crystal & symmetry & method & remark & formation energy [eV per atom] & expt. \\
\hline
Pb3CdSn2Te3Se3 & Amm2 & PBEsol & - & -0.38 & - \\
B1 LiCl & - & SevenNet-0 (machine-learned potential) & - & -1.87 & formation enthalpy -408.5 kJ/mol (compiled standard enthalpy) \\
YGaAl$_2$O$_6$ & R3, rhombohedral & r2SCAN & - & -3.10 & - \\
MgNi2AgGe2 & Pmn21 & PBE & - & -0.22 & - \\
Ge$_3$Hf$_2$SiN$_8$ & C2, monoclinic & PET-MAD-S 1.6+D3(BJ) (machine-learned potential) & - & -0.88 & - \\
HfCoNiSi2 & C2/m & r2SCAN & - & -0.72 & - \\
YScTaNbO8 & C2 & LAK & doubtful: it includes the strain energy of another functional's geometry & -3.48 & - \\
δ′-Ti$_2$N & - & LDA & - & -1.67 & Ti2N (P42/mnm): formation enthalpy -397.4 kJ/mol (handbook value quoted as experimental) \\
BN & Fmm2, orthorhombic & r²SCAN+rVV10 & - & -1.45 & BN (hexagonal, P63/mmc): formation enthalpy -252.3 kJ/mol (298 K) \\
Cd3SSeTe & No. 44 & MACE-MPA-0 (machine-learned potential) & - & -0.57 & - \\
Na$_2$TaNbO$_6$ & R$\bar{3}$, rhombohedral & PBE & doubtful: it includes the strain energy of another functional's geometry & -2.60 & - \\
PdPBr & P212121 & PET-OMAD-S (machine-learned potential) & - & -0.21 & - \\
Lu$_3$TaO$_7$ & C222$_1$, orthorhombic & PBEsol & - & -3.45 & - \\
MoW$_3$Te$_8$ & Pm, monoclinic & PBE & doubtful: it includes the strain energy of another functional's geometry & -0.12 & - \\
LiPd & P-6m2 & PBE & doubtful: it includes the strain energy of another functional's geometry & -0.43 & - \\
TiAl & P$\bar{6}$m2, hexagonal & PBEsol & - & -0.26 & TiAl (P4/mmm): formation enthalpy -72.8 kJ/mol (298 K) \\